Simulation summary

VNi in P21/m, -0.8% uniaxial strain along [010]
functional: HSE12s
calculated electronic band gap: 0.00 eV

TiMo2TaSi4 in Pmm2, #25
functional: LAK
calculated electronic band gap: 0.00 eV

Mg2Hg2SSeTe2 in Cmm2
functional: sX-LDA
calculated electronic band gap: 0.90 eV

DyCu4In in F-43m, #216
functional: r2SCAN meta-GGA
calculated electronic band gap: 0.00 eV

VZrTaO6 in P4_2nm, #102, on the lattice of VRuTaO6
functional: HSE06 hybrid DFT
calculated electronic band gap: 2.54 eV

CsNaLiF3 in I4mm, #107
functional: r2SCAN+D3(BJ)-ATM
calculated electronic band gap: 7.42 eV

antiperovskite Sr3NSb in Pm-3m, #221
functional: HSE12s
calculated electronic band gap: 0.96 eV
experiment: band gap 1.15 eV (powder, diffuse reflectance)

boron nitride in F-43m, #216, +2.25% shear strain between [110] and [001]
functional: rSCAN
calculated electronic band gap: 4.94 eV
experiment: unstrained BN (zincblende, F-43m): band gap 6.4 eV (300 K)

barium carbonate in R32, #155, on the lattice of SrCO3
functional: WC
calculated electronic band gap: 4.72 eV

CaAgCu4 in F-43m
functional: HISS+SOC
calculated electronic band gap: 0.00 eV

MgAuCuSn in F-43m, #216, on the lattice of MgNiCuSn
functional: HSE06 hybrid DFT
calculated electronic band gap: 0.00 eV

CsAgPo in P4/nmm, +3% biaxial strain in the (001) plane, other dimensions held
functional: CAM-B3LYP+SOC
calculated electronic band gap: 2.34 eV

BePbSb2 in I-42d, +1% biaxial strain in the (100) plane
functional: HSE06 hybrid DFT
calculated electronic band gap: 0.00 eV

alpha-cristobalite-like carbon dioxide
functional: TM
calculated electronic band gap: 6.83 eV

SnGeO4 in I-4m2, -2.4% biaxial strain in the (001) plane, other dimensions held
functional: WC
calculated electronic band gap: 1.69 eV

BiPO4 in Cmcm, at 4 GPa
functional: PBE0
calculated electronic band gap: 5.94 eV
experiment: BiPO4 (phase not stated) at ambient pressure: optical gap 4.2 eV (Tauc-type extrapolation, hydrothermal powder, UV-Vis diffuse reflectance)